First-principles data

compound & symmetry & theory & result & experiment \\
\hline
ClF$_{3}$ & Pnma & DFT-r2SCAN & V/N 14.9 Å³/atom & ClF3 (P21/c): volume 16.09 Å³/atom (diffraction) \\
K$_{2}$Nb$_{4}$O$_{11}$ & P1 & DFT-r2SCAN & theoretical density 4.84 g/cm³; decomposition energy (negative if stable) 26 meV per atom; E$_{coh}$ per atom 6.26 eV/atom & - \\
Cr$_{2}$OSe$_{4}$Si & P-1 & r²SCAN+rVV10 & theoretical density 4.68 g/cm³; decomposition energy (negative if stable) 88 meV per atom; E$_{coh}$ per atom 4.35 eV/atom; N(E$_{F}$) 0.21 per eV per atom & - \\
TaGe9 & P-31m & DFT-r2SCAN & E$_{f}$ 0.26 eV/atom & - \\
O$_{2}$Sr$_{3}$ & I4/mmm & DFT-r2SCAN & V/N 22.3 Å³/atom & - \\
tetragonal MnCuAs & P4/nmm & r²SCAN with spin-orbit coupling, self-consistent & MCA constant K from self-consistent r2SCAN calculations -0.44 MJ/m³; magnetocrystalline anisotropy energy per magnetic site in r2SCAN with self-consistent spin-orbit coupling -0.125 meV & - \\
Ca$_{2}$Cu$_{3}$Mn$_{3}$O$_{24}$Tc$_{8}$ & P-4m2 & r²SCAN+U & calculated band-gap energy 0.00 eV & - \\
Mg$_{2}$P$_{2}$Zn & P2$_{1}$/m & LAK & theoretical density 3.06 g/cm³ & - \\
N$_{18}$Sc$_{5}$Ti$_{10}$ & C2/m & DFT-r2SCAN & theoretical density 4.45 g/cm³; decomposition energy (negative if stable) 44 meV per atom; E$_{coh}$ per atom 6.46 eV/atom; N(E$_{F}$) 0.10 per eV per atom & - \\
B$_{2}$C$_{2}$Mg & Pnnm & derived from diffusion Monte Carlo on cohesion (with LDA's fixed nodes) and from the RPA on formation and cohesion (on r²SCAN's orbitals) & amount by which the random phase approximation underestimates the cohesive energy 0.35 eV/atom & - \\
CaGe$_{4}$In$_{3}$ & P3m1 & DFT-r2SCAN & E$_{f}$ -0.20 eV/atom & - \\
LaMn$_{2}$N$_{2}$ & P-3m1 & DFT-r2SCAN & magnetic moment 0.00 μB/atom & - \\